DFT results

Q: What does PBE give for Nb2ZrHfO8 (P2/m, monoclinic) (+1.6% uniaxial strain along [001], other dimensions held)?
A: The average nearest-neighbour interatomic distance is 2.185 Å, the shortest Nb nearest-neighbour distance is 2.171 Å and the maximum distance from Nb to its first-shell neighbors is 2.195 Å.

Q: What does PBEsol give for dimolybdenum nitride (I4_1/amd, tetragonal) (-2% biaxial strain in the (001) plane)?
A: The atomic volume is 12 Å3/atom.
Experimentally, unstrained Mo2N (I41/amd) has a volume of 11.76 Å³/atom (diffraction).